- melilite CoSr2Ge2O7: optPBE-vdW largest atomic spin magnetic moment 2.535 Bohr magnetons; vs measured: ordered moment = 2.81 μB (for Co, 2.5 K, neutron powder diffraction)
- Ag2Co2TeO6 (C2/m): r²SCAN atomic volume 13.8 Å^3/atom
- Al4Cu3Ag2Ti (#8), Li dopant on an Ag site (Li_{Ag}) (13-fold site), 1 in 6: r²SCAN energy of substitution -0.36 eV
- Ag3Pd4Te (#139), neutral Pd vacancy (V_{Pd}), 32-atom cell, from the pure elements: r²SCAN formation enthalpy 0.55 eV
- inverse Heusler GaCoMn2 (#216), Cr dopant on a Mn site (Cr_{Mn}) (next to 4 Co and 4 Mn), 1 in 16: PBEsol (remark: doubtful) unit cell dimension a 5.663 Å, mean distance between the dopant and its 8 nearest neighbours 2.454 Å, relative change in volume per atom -0.025 %
- Ni4MgP2 (#136), neutral P antisite on the Ni site (P_{Ni}), 28-atom cell: HISS density of states within about 0.4 eV of the Fermi energy 0.324 states/eV per atom
- SnWS2Se2 (#8), sheet, 1 layer: HSE06 (remark: doubtful: it includes the strain energy of another functional's geometry) enthalpy of formation -0.22 eV atom⁻¹
- AgCuNa4Cl6 (#65): r²SCAN GH 15.43 GPa, VRH Young's modulus 40.08 GPa, highest zone-center phonon frequency of the computed cell 248.8 cm^-1, Hill-averaged Poisson ratio 0.298, vL (polycrystal) 4.132 km s⁻¹, transverse sound velocity vt of the polycrystalline aggregate 2.215 km s⁻¹